Computed values

BEEF-vdW gives Ag3Be2F7 in No. 139 (under 16 GPa) a mean atomic volume of 10 A^3/atom.
PET-OMAD-S (machine-learned potential) gives K2GeI4 in I4/mmm a mean atomic volume of 42 A^3/atom.
DFT (r2SCAN) gives Au2HgSiS3Se in No. 8 a mean atomic volume of 24 A^3/atom.
DFT-PBEsol predicts that wurtzite CdSe (-1.2% strain applied along the [1-100] axis) has a mean atomic volume of 28 A^3/atom. Experimentally, unstrained CdSe (P63mc) has a volume of 28.05 Å³/atom (diffraction).
PET-OMat-S+D3(BJ) (machine-learned potential) predicts that Xe in No. 225 (under 4 GPa) has a mean atomic volume of 40 A^3/atom.
DFT-PBEsol gives CsLiTeBr4Cl2 in No. 5 a mean atomic volume of 36 A^3/atom.
DFT (r2SCAN) predicts that CdAlCl5 in No. 71 has a mean atomic volume of 25 A^3/atom.
MS-PBEl predicts that Ga2Se2Te in No. 109 ((100) biaxial strain, ε = +1%) has a mean atomic volume of 31 A^3/atom. In experiments on unstrained Ga2Se2Te (I41md), the volume is 28.26 Å³/atom (diffraction).
HSE06+D3(BJ) gives C12H16CdN2O8 in No. 12 a mean atomic volume of 10 A^3/atom. In the lab, it shows a volume of 9.86 Å³/atom (293 K, diffraction).
DFT (r2SCAN) predicts that Sr2LiO2I in No. 166 has a mean atomic volume of 24 A^3/atom.
DFT-PBEsol gives Sc8Pt4Cu2ZnCd in P2/m (-1.6% biaxial strain in the (001) plane) a mean atomic volume of 17 A^3/atom.
r2SCAN+D3(BJ) gives CdI2-type TiTe2 a mean atomic volume of 27 A^3/atom. In experiments on it, the volume is 26.76 Å³/atom (diffraction).
DFT (r2SCAN) predicts that Sn5STe4 in No. 44 has a mean atomic volume of 32 A^3/atom.
MACE-MPA-0 (machine-learned potential) gives AgSn2Sb in No. 166 ((0001) biaxial strain, ε = -0.5%) a mean atomic volume of 27 A^3/atom.
PET-MAD-S 1.6 (machine-learned potential) gives Rb2Ag2SnSe4 in No. 21 a mean atomic volume of 31 A^3/atom.
DFT (r2SCAN) predicts that tetragonal WO3 in P4/ncc (+1.5% uniaxial strain along [001]) has a mean atomic volume of 14 A^3/atom. Experimentally, unstrained WO3 (P4/ncc) has a volume of 13.74 Å³/atom (diffraction).
LC-ωPBE gives RbLiHgTe2 in No. 119 a mean atomic volume of 31 A^3/atom.
DFT-PBEsol gives Au2InSb in Pm a mean atomic volume of 21 A^3/atom.
rev-vdW-DF2 gives GeSnSeTe in No. 186 a mean atomic volume of 34 A^3/atom.
PET-OMat-S (machine-learned potential) predicts that Mg8SeTe7 in No. 42 ((100) biaxial strain, ε = +1.5%) has a mean atomic volume of 34 A^3/atom.
GFN1-xTB (tight binding) predicts that B1 InN has a mean atomic volume of 14 A^3/atom. Experiment gives InN (P63mc) a volume of 15.39 Å³/atom (diffraction).
r2SCAN+D3(BJ) gives C6H8N10O10 in No. 2 a mean atomic volume of 10 A^3/atom. When it is measured, the volume is 10.11 Å³/atom (173 K, diffraction).
DFT (r2SCAN) gives Na2TiF6 in No. 162 a mean atomic volume of 13 A^3/atom. In experiments on Na2TiF6 (P-3m1), the volume is 13.93 Å³/atom (diffraction).
DFT-PBEsol predicts that Nb4CoPtAl6 in No. 164 ((0001) biaxial strain, ε = -1.6%) has a mean atomic volume of 15 A^3/atom.